Simulation summary

Compound & Symmetry & System & observed & Functional & Remark & Ionization potential (IP) [eV] \\
\hline
GaB3N3P & P3m1 & (11-20) surface, 7.2 Å film & - & WC & - & 4.71 \\
Sc$_{3}$AuO$_{6}$(100) slab & P-1, no. 2 & 12.7 Å thick film & - & DFT (PBEsol) & - & 5.65 \\
ordered In$_{0.5}$Ga$_{0.5}$P(11-20) slab & R-3m, no. 166 & 4.0 Å thick film & - & DFT (PBEsol) & - & 4.94 \\
ordered CdS$_{0.25}$Se$_{0.75}$(010) slab & C2/m, no. 12 & 7.9 Å thick film & - & DFT (r2SCAN) & - & 5.29 \\
ordered Cd$_{0.6}$Zn$_{0.4}$Se$_{0.2}$Te$_{0.8}$(11-20) slab & R3m, no. 160 & 6.6 Å thick film & - & hybrid DFT (HSE06) & - & 5.82 \\
ordered In$_{0.4}$Ga$_{0.6}$As$_{0.2}$Sb$_{0.8}$(010) slab & Imm2, no. 44 & 6.6 Å thick film & - & HISS & - & 4.98 \\
AgBS$_{2}$ & - & (001)-oriented film, ~9 Å thick, indexed on the ordered crystal's axes, outermost S replaced by O & - & TASK & - & 6.32 \\
ordered MgSe$_{0.5}$Te$_{0.5}$(110) slab & I-42d, no. 122 & 8.8 Å thick film & - & DFT (r2SCAN) & - & 6.16 \\
BaTiV$_{2}$O$_{8}$(10-10) slab & P-3m1, no. 164 & 4.8 Å thick film & - & r2SCAN+D3(BJ) & - & 4.19 \\
YAgS2 & P2/m & (100) surface, 6.5 Å film & - & DFT (r2SCAN) & - & 5.16 \\
Al2O3 & C2/c & (010) surface, 11.5 Å film & - & optPBE-vdW & - & 7.27 \\
ScInTe$_{3}$ & Cmc2$_{1}$, no. 36 & freestanding sheet, 2-layer slab & - & DFT (r2SCAN) & - & 5.41 \\
ordered GaTe$_{0.5}$Se$_{0.5}$ & - & freestanding sheet & - & DFT (PBEsol) & - & 5.53 \\
ordered Cd$_{0.5}$Hg$_{0.5}$S$_{0.25}$Te$_{0.75}$(010) slab & Cm, no. 8 & 11.2 Å thick film & - & HISS & - & 5.94 \\
SrCaZnP$_{2}$(010) slab & Cmc2$_{1}$, no. 36 & 8.0 Å thick film & - & HSE03 & - & 2.66 \\
Sr2MgSb2 & Cmc21 & (100) surface, 7.1 Å film & - & DFT (PBEsol) & - & 3.77 \\
BaCuSF & - & (100)-oriented film, around 8 Å in thickness & - & hybrid DFT (HSE06) & - & 4.27 \\
ordered AlAs$_{0.6}$Sb$_{0.4}$(11-20) slab & R3m, no. 160 & 4.1 Å thick film & - & DFT-LDA & - & 5.64 \\
Mg$_{2}$CuInS$_{4}$(100) slab & I-42m, no. 121 & 8.4 Å thick film & - & HSEsol & - & 5.83 \\
Cd4S3Te & R3m & (11-20) surface, 4.2 Å film & - & hybrid DFT (HSE06) & - & 6.36 \\
K2W2O7 & P21/c & (010) surface, 20.6 Å film & - & HSE12s & - & 6.68 \\
Cs$_{2}$GeBr$_{6}$(110) slab & Fm-3m, no. 225 & 7.5 Å thick film & - & hybrid DFT (HSE06) & - & 7.17 \\
Ba$_{2}$HfO$_{4}$(001) slab & I4/mmm, no. 139 & 20.0 Å thick film & - & rVV10 & - & 3.98 \\
LaCoC$_{2}$(010) slab & Cc, no. 9 & 8.1 Å thick film & - & DFT (r2SCAN) & - & 2.86 \\
Ca$_{4}$ZnO$_{5}$(100) slab & I4, no. 79 & 11.0 Å thick film & - & HISS & - & 5.39 \\
(010)-oriented RbK2I3 surface & Immm, orthorhombic & 10.7 Å thin film & - & vdW-DF3-opt1 & - & 5.74 \\
KGaH2 & Cmcm & (001) surface, 4.5 Å film & - & DFT-LDA & - & 3.14 \\
Sr$_{2}$La$_{4}$Sn$_{3}$O$_{2}$(101) slab & I4/mmm, no. 139 & 9.7 Å thick film & - & hybrid DFT (HSE06) & - & 2.59 \\
SrSnO$_{3}$(110) slab & Cmcm, no. 63 & 9.2 Å thick film & SrSnO3 (Pnma): ionisation energy 8.024 eV (film, 11 nm, in situ UPS) & DFT (r2SCAN) & - & 5.24 \\
Ca$_{4}$BiTe$_{2}$I(100) slab & I4/mmm, no. 139 & 6.3 Å thick film & - & DFT (r2SCAN) & - & 4.45 \\
YMoO$_{3}$(100) slab & Pnma, no. 62 & 11.8 Å thick film & - & DFT (r2SCAN) & not the ground state & 3.33 \\
AmCl$_{3}$(0001) slab & P6$_{3}$/m, no. 176 & 4.1 Å thick film & - & DFT (r2SCAN) & - & 6.54 \\